PBE gives AsAlNSb (space group P3m1) (remark: doubtful: the cell is unstable against strain in DFT) a stiffness matrix element C11 of -24.88 GPa, a stiffness matrix element C12 of 168.8 GPa, a stiffness matrix element C13 of 38.67 GPa, a stiffness matrix element C33 of 125.0 GPa and a stiffness matrix element C44 of 12.47 GPa.
PBEsol predicts that O2 Si1 (space group P1) (under biaxial strain of -3.6% in the (001) plane, other dimensions fixed) (remark: doubtful) has a hole effective mass (harmonic mean over directions) of 4.629 m₀ and a strain energy per atom of 16.04 meV per atom.
PBE predicts that InAlO3 (space group P63/mmc) (-1% uniaxial strain along [0001]) has a theoretical band gap of 2.39 eV.
SevenNet-l3i5 (machine-learned potential) predicts that Mg5 O7 Zn2 (space group R-3m) (remark: without LO-TO splitting) has a top zone-centre optical mode of 607 cm^-1.
PBEsol gives gahnite (ZnAl2O4) a me* of 0.33 m₀.
r2SCAN predicts that Sb (space group I4_1/amd) has a mean atomic volume of 29.1 Å³ per atom. In the lab, Sb (R-3m) shows a volume of 29.96 Å³/atom (4 K, diffraction).
PBEsol gives rutile IrO2 (+2% biaxial strain parallel to (110)) a mean atomic volume of 10.9 Å³ per atom. When unstrained IrO2 (P42/mnm) is measured, the volume is 10.68 Å³/atom (diffraction).
r2SCAN predicts that a two-dimensional (2D) nanosheet of Mo1 S4 Ta1 has a theoretical band gap of 0.00 eV.
LDA predicts that As4 O1 Se1 (space group Pc) (under 4 GPa pressure) has a DOS within ~0.4 eV of EF of 0.302 states/eV per atom.
r2SCAN predicts that Ag1 In1 Te2 (space group I-42d) has a stiffness matrix element C33 of 53.37 GPa, a stiffness matrix element C44 of 20.13 GPa, a Hill-averaged Poisson ratio of 0.354, an isotropic aggregate VP of 3.293 km/s, a shear sound speed (polycrystalline) of 1.567 km/s and a Debye temperature from elastic wave velocities of 161.9 K. As measured, it has a longitudinal speed of sound of 3.125 km/s (polycrystal, 295 K, ultrasonic pulse-echo), a transverse speed of sound of 1.504 km/s (polycrystal, 295 K, ultrasonic pulse-echo) and a Debye temperature of 156 K (calorimetric, low-temperature heat capacity).
PBEsol predicts that Fe4 Li1 Na3 S8 (space group P1) has a max. atomic spin moment ms of 3.059 Bohr magnetons.
PBE gives Ba2 O6 Ti1 Zr1 (space group Amm2) (under uniaxial strain of +1% in the [100] direction) a d_max from Ti to its first coordination shell of 1.992 Å and a mean transverse strain ε_trans of -0.314 %.
PBEsol predicts that Al1 Co1 Ir1 Ti1 (space group Pmmm) (+2% biaxial strain parallel to (010)) (remark: doubtful) has a DOS within ~0.2 eV of EF of 0.481 states/eV per atom.
PBE gives Al1 Co1 Ni2 (space group R3m) an E_f of -0.10 eV atom⁻¹.
r2SCAN gives Si5GeN8 (space group Cc) (+4.5% shear strain between [001] and [010]) a me* of 0.48 m₀.
rev-vdW-DF2 predicts that Bi1 O3 Ru1 (space group P4mm) has an E_f of -1.00 eV atom⁻¹.
r2SCAN gives In1 N4 Sc1 Y2 (space group I-4m2) a theoretical band gap of 1.23 eV.
optB88-vdW gives cubic GeS (space group Fm-3m) (under 5 GPa pressure) a mean atomic volume of 19.5 Å³ per atom. Measurements on GeS (Pnma) at ambient pressure find a volume of 20.54 Å³/atom (diffraction).
PET-OMat-S (machine-learned potential) gives Ni1 Pd1 Pt2 Si4 (space group Pm) an E_f of -0.58 eV atom⁻¹.
LDA predicts that Ge1 Si1 (space group P-3m1) has an E_f of 0.03 eV atom⁻¹.
PBE predicts that N4 Sc3 Ti1 (space group Pm-3m) has a DOS within ~0.2 eV of EF of 0.169 states/eV per atom, a Hill-averaged shear modulus GH of 170.5 GPa, an E_Hill of 405.3 GPa, a stiffness matrix element C11 of 438.8 GPa, a stiffness matrix element C12 of 105.8 GPa and a stiffness matrix element C44 of 173.3 GPa.
PBEsol predicts that Ag5 Cu1 Sn6 (space group P-3m1) has a mean atomic volume of 21.7 Å³ per atom.
r2SCAN predicts that Al1 Cu1 F1 N1 (space group P3m1) has a mean atomic volume of 11.7 Å³ per atom.
PBE+D3(BJ) predicts that Br2 Nb1 Se2 (space group C2/m) (+3.6% biaxial strain parallel to (001)) (remark: without LO-TO splitting) has a top zone-centre optical mode of 332 cm^-1.
LDA gives C1 Si1 (space group P6_3/mmc) (+2% axial strain along [11-20] at fixed cross-section) (remark: without LO-TO splitting) a top zone-centre optical mode of 770 cm^-1. Measurements on unstrained C1 Si1 (3C (zinc blende), F-43m) find a highest zone-centre phonon of 797.5 cm⁻¹ (292 K, FTIR reflectance).
RPBE predicts that Ba1 Cd1 (space group Pm-3m) has a DOS within ~0.2 eV of EF of 0.799 states/eV per atom and an average Fermi velocity of 5.616 10⁵ m/s.
PBE+D3(BJ) gives Mo1 S3 Se1 V1 (space group P3m1) (under uniaxial strain of -0.75% in the [1-100] direction) a mean atomic volume of 17.5 Å³ per atom.
PBEsol gives Hf1 O5 W1 (space group I4mm) a mean atomic volume of 18.9 Å³ per atom.
PBE gives Al2 S3 (space group R-3c) (+1% biaxial strain parallel to (0001)) (remark: without LO-TO splitting) a top zone-centre optical mode of 387 cm^-1.
MACE-MPA-0 (machine-learned potential) predicts that Bi2 O6 Sr1 (space group P-31m) (under uniaxial strain of +3% in the [0001] direction) has a strain energy per atom of 2.811 meV per atom and an applied uniaxial stress (σ > 0 for tension) of 1.820 GPa.
HSE06 gives Hf1 O9 Sr3 Ti2 (space group P-3m1) (+1.5% biaxial strain parallel to (0001)) a theoretical band gap of 3.63 eV.
PBEsol predicts that CoAu3Cu2Sn6 (space group P-3m1) has a mean atomic volume of 20.0 Å³ per atom.